DFT (PBE) run on B2 HfRu, (110) face, 11.5 Å thin film finished: D(E) averaged from about 0.2 eV below to about 0.2 eV above E_F = 0.607 states/eV per atom
MACE-MPA-0+D3(BJ) (machine-learned potential) run on rock salt yttrium(III) nitride finished: volume = 15 Å3/atom; vs experimental value: volume = 14.65 Å³/atom (diffraction)
PBE+D3(BJ) run on WMoS4 (R3m), neutral vacancy on the W sublattice, 24-atom supercell finished: mean radial displacement of the defect's first coordination shell (positive outward) = -0.010 Å, maximum displacement of a host atom from its unrelaxed position = 0.062 Å
DFT (PBEsol) run on hcp palladium (P6_3/mmc), (10-10) face, 9.4 Å thin film finished: avg. NN distance r_NN = 2.657 Å, film thickness t from the outermost nuclear positions = 6.953 Å, shortest interatomic distance = 2.657 Å
vdW-DF-C09 run on In2GaAlSbAs3 (Cm) finished: calculated VBM–CBM gap = 0.0 eV
DFT (PBEsol) run on MgZn2Se3 (P3m1), neutral vacancy on the Mg sublattice, pure-element reservoirs, 24-atom supercell finished: defect formation enthalpy ΔH_f = 4.5 eV
PBE+D3(BJ) run on W2Mo2Se7Te (Pm), neutral vacancy on the Se sublattice (site 7 of 7), 24-atom supercell finished: mean radial displacement of the defect's first coordination shell (positive outward) = -0.043 Å, maximum displacement of a host atom from its unrelaxed position = 0.050 Å
DFT (PBE) run on In2TaNbP4Br4, 2D form (remark: doubtful) finished: electron affinity (EA) = 5.4 eV
DFT (PBE) run on VWSi4 (C2/m) finished: unit-cell edge length a = 8.473 Å, unit-cell parameter b = 3.198 Å, c = 6.369 Å, volumetric mass density = 7.209 g/cm3, avg. NN distance r_NN = 2.582 Å, angle between the a and c axes of the conventional cell = 112.1 °
DFT-LDA run on GeSb2Se2Te2, 2D form (remark: doubtful) finished: electron affinity (EA) = 4.4 eV
MACE-MPA-0 (machine-learned potential) run on MgZnO2 (C2/m) finished: formation energy from the elements = -2.1 eV atom⁻¹
DFT (PBEsol) run on Na2LiSc3N3Cl3 (Cm) finished: volume = 15 Å3/atom
DFT (PBEsol) run on YSc2InN4 (I-4m2), (100) face, 4.6 Å thin film finished: electron affinity (EA) = 2.6 eV
DFT (PBEsol) run on smithsonite (zinc(II) carbonate) (R-3c), neutral interstitial C, pure-element reservoirs, 40-atom supercell finished: defect formation enthalpy ΔH_f = 4.8 eV
PBE0@PBE run on GaS (gallium monosulfide) (R-3m), 2D form, 2-layer finished: electron affinity (EA) = 3.2 eV
SevenNet-0 (machine-learned potential) run on RuFe2Ni (P4/mmm) finished: lowest optical phonon frequency at Γ (imaginary shown as negative) = 155.9 cm-1
PET-OMat-S (machine-learned potential) run on WMoN2 (P63/mmc) finished: C44 = 208.1 GPa
hybrid DFT (HSE06) run on Pb2HfTiO6 (P4mm), substitutional In impurity at the Pb site, substitution level 1/6 finished: calculated electronic gap between occupied and empty levels = 1.403 eV, net spin magnetization integrated over the cell = 1 μ_B, maximum local spin moment = 0.195 μ_B
PET-OMat-S (machine-learned potential) run on HfZrN2 (P-6m2) finished: lowest optical phonon frequency at Γ (imaginary shown as negative) = 145.1 cm-1
DFT (PBE) run on W2Si3Ge (Amm2) finished: volume = 14 Å3/atom
HSE06@PBE run on Si3GeSn2 (Imm2) finished: calculated VBM–CBM gap = 0.7 eV
DFT (PBE) run on InGaAl2N4 (I-4), (100) face, 4.6 Å thin film finished: electron affinity (EA) = 3.4 eV
LAK run on InGaAlAs3 (Pmm2) (remark: doubtful: it includes the strain energy of another functional's geometry) finished: formation energy from the elements = -0.5 eV atom⁻¹
DFT-LDA run on TiPtSi2 (Pmn2_1) (remark: doubtful: it includes the strain energy of another functional's geometry) finished: formation energy from the elements = -0.7 eV atom⁻¹